Within PBEsol, SbVSe₂Te₂ (P2/m) (+2% biaxial strain in the (100) plane) is found to have a net magnetization of 0.00 Bohr magnetons per atom. Within PBEsol, matlockite (PbFCl) (P4/nmm) is found to have a theoretical band gap of 3.35 eV. Experiment gives it an optical gap of 4.59 eV (single crystal, transmission edge). cadmium metastannate (R32) was studied in HSE06@PBE, where its theoretical band gap equals 2.04 eV. Experimentally, CdSnO3 (perovskite) has a band gap of 3.0 eV. Within PBE, In₂CTe (R3m) (-2% biaxial strain in the (0001) plane) is found to have an εzz (z normal to the (0001) plane) of 1.002 %.